Calculated properties

r2SCAN predicts that GaCu₄Ca₂Si₃ (P4mm, tetragonal) has a calculated density of 4.94 g cm⁻³, an energy relative to competing phases of 11 meV/atom, a cohesion energy of 4.06 eV/atom and a DOS at the Fermi level of 0.36 per eV per atom. r2SCAN gives AgHf8Ti15O48 (Cm) (remark: the magnetic order is undecided) a maximum on-site magnetic moment of 0.36 μB, a saturation magnetic polarisation Js of 0.01 T and a ferromagnetic stabilization energy relative to the lowest competing magnetic order of 0.0 meV per magnetic atom. r2SCAN predicts that Ca6HfS8 (Fm-3m) has a magnetic moment per atom of 0.00 μB per atom. r²SCAN+U gives AcVO3 (Imma) a maximum on-site magnetic moment of 1.50 μB, a saturation magnetic polarisation Js of 0.00 T and a ferromagnetic stabilization energy relative to the lowest competing magnetic order of -31.6 meV per magnetic atom. derived from r²SCAN, and from the RPA on the lowest face (on RPBE's orbitals, with r²SCAN's relaxation) gives cubic ceria a RPA Griffith toughness of 0.622 MPa √m. HSE06 predicts that Nb₄CaO₆ (P4/mmm, tetragonal) has a volume of 12.5 A^3/atom. r2SCAN predicts that PbIn₅ (Cmmm, orthorhombic) has a G-modulus of 4 GPa and a tensile modulus of 12 GPa. r2SCAN gives AgCu₄Nd (F4̄3m, cubic) a calculated density of 9.07 g cm⁻³, an energy relative to competing phases of -13 meV/atom and a DOS at the Fermi level of 0.43 per eV per atom. r2SCAN predicts that ZnZr₈Hf₂Sb₅ (I422, tetragonal) has a calculated density of 8.46 g cm⁻³, an energy relative to competing phases of 3 meV/atom, a cohesion energy of 5.25 eV/atom and a DOS at the Fermi level of 0.62 per eV per atom. r2SCAN gives Ca2CeO4 (Pbam) a me* of 24.12 mₑ. DD-RSH-CAM with spin-orbit coupling gives perovskite lanthanum rhodate a theoretical Eg^dir − Eg (DD-RSH-CAM) of 0.00 eV. r²SCAN+U+rVV10 predicts that ilmenite-type MnGeO3 (R-3) has a maximum on-site magnetic moment of 4.15 μB, a saturation magnetic polarisation Js of 0.00 T and a ferromagnetic stabilization energy relative to the lowest competing magnetic order of -43 meV per magnetic atom. When MnGeO3 (R-3) is measured, the ordered moment is 4.6 μB (for Mn, 4.2 K, time-of-flight neutron powder diffraction). HSE06 predicts that GaMg₂SbO₆ (R3, rhombohedral) has a theoretical minimum direct band gap of 4.61 eV. r2SCAN predicts that ScSrF₅ (C2/c, monoclinic) has a G-modulus of 43 GPa and a tensile modulus of 112 GPa. r2SCAN gives Pt₂Sc₅ (Ibam, orthorhombic) a volume of 20.5 A^3/atom. HSE06 predicts that a neutral O vacancy in BaGa2B2O7 (Cmcm) has a vacancy-induced change in total magnetic moment of 0.00 μB. r2SCAN predicts that the (031) surface of BaAg2GeTe4 (I222) has a surface energy γ of 0.32 J m-2. r2SCAN gives the (0 0 1) ZnCa₂Ge₂O₇ surface (P4̄2₁m, tetragonal) a surface energy γ of 0.99 J m-2. r²SCAN+rVV10 gives alpha-TiNI (Pmmn) a volume of 20.8 A^3/atom. In experiments on it, the volume is 20.68 Å³/atom (diffraction). r2SCAN predicts that V₄Mn₃NdO₁₂ (Im3̄, cubic) (remark: 4f moments left out) has a magnetic moment per atom of 1.00 μB per atom. G0W0 from r²SCAN (with r²SCAN's spin-orbit coupling added) gives InYSe₃ (Cmc2₁, orthorhombic) a smallest direct bandgap in single-shot GW (G₀W₀) with spin–orbit effects of 2.54 eV and a theoretical G₀W₀+SOC gap difference Eg(direct) − Eg(fundamental) of 0.00 eV. r²SCAN+rVV10 gives the (0 1 1) orthorhombic platinum silicide surface (Pnma, orthorhombic) a surface energy γ of 1.52 J m-2. r2SCAN gives the (112) surface of V4O7 (P-1) a surface energy γ of 0.99 J m-2. PBEsol predicts that the (1 0 2) Ga₅CoZr surface (P4/mmm, tetragonal) (spin-restricted) has a work function Φ of 4.34 eV.